Calculated properties

crystal  space group  system  theory  remark  result  experiment
niobium oxide diiodide  C2  -  DFT (LDA)  doubtful  V/N 26 A^3/atom  -
GaAl3As3Sb  Cm  -0.5% biaxial strain in the (100) plane  hybrid DFT (HSE06)  -  theoretical min. direct gap 1.664 eV; strain energy 0.605 meV per atom; average in-plane normal stress (+ tensile, − compressive) -0.802 GPa  -
LiClF6  R-3  -  PET-MAD-S 1.6 (machine-learned potential)  doubtful: it relaxed to a cell whose proportions differ from the given one's by over 8%  bulk modulus B0 13 GPa  -
Cu2HgSiSe4  I-42m  -  DFT (r2SCAN)  doubtful  c-axis κ_lat at 300 K 1.252 W/(m K)  -
TiIr2In  P4/mmm  -  DFT (r2SCAN)  -  V/N 16 A^3/atom  -
RbSrCO3F  P-6m2  -  DFT-PBEsol  -  E_f -2.5 eV/atom  -
B7AlN4P4  P3m1  -  r2SCAN-L  -  E_f -0.4 eV/atom  -
AgInGeO4  I-4  -  DFT (r2SCAN)  doubtful  directional harmonic mean hole mass ⟨1/mh*⟩⁻¹ 3.479 m_e  -
Ba3PtO4  I4/mmm  -  DFT (r2SCAN)  doubtful  average electron effective mass 0.52 m_e  -
TiW2Ru5Al2  P4/mmm  -  r2SCAN+SOC  -  density of states N(E) averaged over approximately EF ± 0.2 eV 0.571 states/eV per atom  -
AgTe2S  Cm  -  r2SCAN+SOC  -  E_f 0.0 eV/atom  -
lonsdaleite silicon  -  -  SCAN  -  V/N 20 A^3/atom  Si (Fd-3m): volume 20.02 Å³/atom (300 K, diffraction)
defect stannite ZnGa2Se4  I-42m  -  DFT (r2SCAN)  -  lowest zone-centre optic mode frequency (negative when imaginary) 81.87 cm^-1; orientation-averaged phonon thermal conductivity at 300 K 9.261 W/(m K); phonon thermal conductivity perpendicular to the c-axis at 300 K 9.845 W/(m K); c-axis κ_lat at 300 K 8.094 W/(m K); Tr(κL)/3 at 300 K with zero isotopic mass variance 9.578 W/(m K)  -
Sn3Si  Pmma  -  DFT-PBEsol  -  lowest zone-centre optic mode frequency (negative when imaginary) 33.86 cm^-1  -
RbNa2NbO4  I-42m  -  DFT-PBEsol  -  V/N 17 A^3/atom  -
MoNiAu2  P4mm  -  DFT (LDA)  -  V/N 14 A^3/atom  -
Ti3Mo3Au2  R32  -  DFT-PBEsol  doubtful  ab-plane electron-phonon resistivity at 300 K 160.4 μΩ cm; phonon contribution to the c-axis resistivity at 300 K 144.2 μΩ cm; electron-phonon interaction constant lambda 1.195; 300 K electron mean free path 1.209 nm  -
Cu2ZnGeSeS3  Cm  -  DFT (r2SCAN)  -  directional harmonic mean hole mass ⟨1/mh*⟩⁻¹ 0.342 m_e; highest Γ-point phonon frequency of the simulation cell 361.0 cm^-1; excess enthalpy over a mechanical mixture of I-42m Cu2ZnGeSe4 and I-42m Cu2ZnGeS4 4.537 meV per atom  -
CoMn7  Fm-3m  -  hybrid DFT (HSE06)  doubtful; without LO-TO splitting  top zone-centre optical mode 258 cm^-1  -
Cu2ZnI4  I-42m  -  evGW@r2SCAN  -  theoretical electronic band gap 3.5 eV  Cu2ZnI4 (I-42m): band gap 3.1 eV (film, optical absorption)
YZn3Cu2  Cmmm  -  DFT-PBEsol  -  bulk modulus B0 106 GPa  -
MgV2S4O2  Cm  -  DFT (r2SCAN)  doubtful: the gap is so narrow that the bands may be crossed or inverted  theoretical electronic band gap 0.1 eV  -
Hf3SSe2Te3  P3m1  -4.5% biaxial strain in the (0001) plane  r2SCAN+D3(BJ)  without LO-TO splitting  top zone-centre optical mode 313 cm^-1  -
ScLu3Zr2  P-62m  -  DFT-PBEsol  -  E_f 0.0 eV/atom  -